r2SCAN+rVV10 gives the (111) surface of Ag5SbS4 (Cc) an E_surf of 0.50 J m-2.

r2SCAN predicts that Ga2Mg3S6 (No. 146) has a cell volume per atom of 23.1 Å³ per atom.

Meep, on r2SCAN gives Zn3CoSc4 (No. 229) (gap: HSE06, wavelength: 193, period: 100, width: 30, height: 150) an extinction ratio of the wire grid at 193 nm of 21.8 dB and a wire-grid transmission for the passed polarisation at 193 nm of 31 %.

r2SCAN+rVV10 gives the (0001) surface of TlSn4Se8 (R-3m) a work function φ of 4.16 eV.

lattice dynamics at Γ (perturbation theory in HSE06+D3, with r2SCAN's k-mesh correction) predicts that Ag2CdSiTe4 (I-4) has a min. optical phonon freq. (Γ point) of 20 cm^-1 and a highest Γ-point phonon frequency without LO–TO splitting of 364 cm^-1.

r2SCAN gives the (010) surface of Sc2Si2O7 (P21/c) an ionization potential of 7.61 eV.

r2SCAN predicts that MoSc3O6 (No. 206) (temperature: 300) (remark: without scattering by spins) has a κL along the highest-κ direction at room temperature (r2SCAN, BTE) of 13.01 W/(m·K), an isotopically pure average lattice thermal conductivity at room temperature (r2SCAN, BTE) of 14.45 W/(m·K), a phononic thermal conductivity κph parallel to the crystallographic a axis at room temperature from the BTE at the r2SCAN level of 13.01 W/(m·K), a component of the lattice thermal conductivity tensor along b at room temperature (DFT-r2SCAN, BTE) of 13.01 W/(m·K) and a κL,c(300 K) from DFT (r2SCAN) + phonon BTE of 13.01 W/(m·K).

r2SCAN predicts that YTiN2 (R-3m) has a density of 5.83 g/cc, an energy relative to competing phases of 122 meV/atom, a crystal binding energy relative to isolated atoms of 6.42 eV/atom and a total density of states (TDOS) at EF of 0.33 per eV per atom.

r2SCAN predicts that Cu4Pr3Si4 (No. 71) has a cell volume per atom of 18.8 Å³ per atom.

HSE06 predicts that PtSi3P2 (No. 1) has a hole Fermi surface complexity factor (HSE06) of 1.5, a smallest principal hole effective mass (HSE06) of 0.20 m0, a largest principal hole effective mass (HSE06) of 0.78 m0, a minimum vertical separation between the two highest valence bands near the VBM (HSE06) of 0.24 eV, an assured hole Fermi surface complexity factor (HSE06) of 1.5 and an assured valence-band density of states effective mass at the HSE06 level of 0.49 m0.

HSEsol gives AlAs a cell volume per atom of 22.6 Å³ per atom. Measurements on it find a volume of 22.67 Å³/atom (diffraction).

G0W0@r2SCAN gives GaMo2C MAX phase (No. 194) a τe at 2 eV (G₀W₀) of 3.8 fs, a λ_IMFP of electrons at an energy of 2 eV (G0W0) of 1.6 nm, a λ_IMFP of electrons at an energy of 5 eV (G0W0) of 0.8 nm, a G0W0 hole lifetime at 2 eV of 6.2 fs and an inelastic scattering length of holes at 2 eV in the G0W0 approximation of 1.9 nm.

HSE06 predicts that Cr2F5 (No. 15) has a theoretical electronic band gap of 3.13 eV.

r2SCAN+rVV10 gives In2F3 (P21/c) a magnetic moment of 0.00 Bohr magnetons per atom.

Boltzmann equation in r2SCAN+rVV10, with Na's mass set to 204.4 gives TiCuNaS3 (No. 62) (temperature: 300, mass of: Na, mass: 204.4) a relative coherence contribution to the lattice thermal conductivity at room temperature (BTE, r2SCAN, one element's mass changed) of 20.00 %, a 4-phonon to total scattering rate ratio τ_4ph⁻¹/τ_tot⁻¹ for heat-carrying modes with one element's mass rescaled (phonon BTE, r2SCAN, 300 K) of 17.0 %, a phonon mean free path at 50% cumulative lattice thermal conductivity at room temperature (BTE, r2SCAN, one element's mass changed) of 3.3 nm, a κph,a (300 K, r2SCAN BTE, modified mass for one atomic species) of 0.54 W/(m·K), a b-direction κph at room temperature from the Peierls–Boltzmann equation at the r²SCAN level, with one element assigned a different atomic mass of 2.43 W/(m·K) and a κph ∥ c (300 K, phonon BTE, DFT-r2SCAN, modified mass for one element) of 0.73 W/(m·K).

HSE06 gives KGaPH (P3m1) a theoretical direct band gap of 2.71 eV, a theoretical band-gap energy (incl. SOC) of 2.68 eV, a density of 2.90 g/cc and an energy relative to competing phases of -40 meV/atom.

G0W0@r2SCAN predicts that CdZn2Te3 (Cc) (start: r²SCAN) has a minimum direct G0W0 band gap (r2SCAN starting point) of 2.31 eV and a G₀W₀/r²SCAN gap difference Eg(direct) − Eg(fundamental) of 0.00 eV.

PBEsol with the coupling to phonons gives Th2SeI2 (R-3m) a γ of 7.81 mJ/(mol K²).

r2SCAN gives InAl2P3 (Cc) (temperature: 300) a κL along the highest-κ direction at room temperature (r2SCAN, BTE) of 25.97 W/(m·K), an isotopically pure average lattice thermal conductivity at room temperature (r2SCAN, BTE) of 24.48 W/(m·K), a 4-phonon to total scattering rate ratio for heat-carrying modes (phonon BTE, r2SCAN, 300 K) of 5.5 %, a phonon MFP at 50% of cumulative κL at room temperature from the Boltzmann transport equation with r2SCAN of 532.7 nm, a phononic thermal conductivity κph parallel to the crystallographic a axis at room temperature from the BTE at the r2SCAN level of 25.59 W/(m·K) and a component of the lattice thermal conductivity tensor along b at room temperature (DFT-r2SCAN, BTE) of 21.86 W/(m·K).

r2SCAN predicts that CoSc2Ge2 (No. 127) has a B0 of 102 GPa.

r2SCAN predicts that a (010)-oriented surface of AgRbPS3 (No. 2) has an E_surf of 0.11 J m-2.

r2SCAN+rVV10 gives HgAg2SiSe3S (No. 31) a density of 6.04 g/cc, an energy relative to competing phases of 31 meV/atom and a crystal binding energy relative to isolated atoms of 3.22 eV/atom.

harmonic phonons in HSE06 (as a correction to r2SCAN's) gives MgZrB2O6 (No. 148) an average phonon frequency (HSE06) of 541 cm^-1, an E_ZPE from HSE06 phonons of 100.6 meV/atom, a minimum phonon frequency over cell-doubling q-points from HSE06 (negative values denote imaginary frequencies) of 101 cm^-1 and an upper limit of the HSE06 phonon spectrum of 1416 cm^-1.

r2SCAN gives Mo2Y2C3 (No. 12) an E_f of -0.45 eV/atom.

HSE06 gives Mn2CaF10 (No. 5) a cell volume per atom of 14.9 Å³ per atom.

r2SCAN predicts that CoYGe2 (No. 63) has a density of 6.94 g/cc, an energy relative to competing phases of 9 meV/atom, a crystal binding energy relative to isolated atoms of 4.76 eV/atom and a total density of states (TDOS) at EF of 0.43 per eV per atom.

HSE06 with independent particles predicts that Al4ZnAs4Se (No. 160) (wavelength: 589) has a HSE06 absorption coefficient at 589 nm of 0 per μm and an ion-clamped IPA dielectric constant computed on HSE06 bands of 7.36.

Boltzmann equation in r2SCAN gives BiLa3S6 (No. 11) (temperature: 300) an average lattice thermal conductivity at room temperature from the Boltzmann transport equation with r2SCAN of 1.08 W/(m·K), a 300 K lattice thermal conductivity (LTC) in the lowest-κ direction from r2SCAN Boltzmann transport calculations of 0.80 W/(m·K), a ratio of κL in the most conductive direction to that in the least conductive at room temperature (Boltzmann transport, r²SCAN) of 1.92, an average phonon linewidth-to-frequency ratio at room temperature from the Boltzmann transport equation with r2SCAN of 5.00 % and a relative coherence contribution to the lattice thermal conductivity at room temperature (BTE, r2SCAN) of 26.62 %.

r2SCAN predicts that YCoSi2 (Cmcm) has a degree of current spin polarization (negative when minority-spin dominated) of 0.00 %, an ωp,min over all directions of 2.76 eV, a largest plasma energy ħω_p along any direction of 5.73 eV, a resistivity–mean free path product of 12.8 10⁻¹⁶ Ω m², a ρλ figure of merit along the optimum axis of 8.7 10⁻¹⁶ Ω m² and a ρ0λ along the worst transport axis of 32.8 10⁻¹⁶ Ω m².

r2SCAN gives Ti5C3As2 (No. 166) a modulus of rigidity (G) of 91 GPa and a Young modulus of 236 GPa.

r2SCAN predicts that orthorhombic Sr2Ge (No. 62) has a magnetic moment of 0.00 Bohr magnetons per atom.

Boltzmann equation in r2SCAN predicts that hexagonal Al2CaO4 (temperature: 600) has an average κL (r2SCAN, 600 K) of 1.87 W/(m·K), a 600 K lattice thermal conductivity (LTC) in the lowest-κ direction from r2SCAN Boltzmann transport calculations of 1.85 W/(m·K), a ratio of κL in the most conductive direction to that in the least conductive at 600 K (Boltzmann transport, r²SCAN) of 1.03, an average phonon linewidth-to-frequency ratio at 600 K from the Boltzmann transport equation with r2SCAN of 4.94 % and a relative coherence contribution to the lattice thermal conductivity at 600 K (BTE, r2SCAN) of 60.34 %.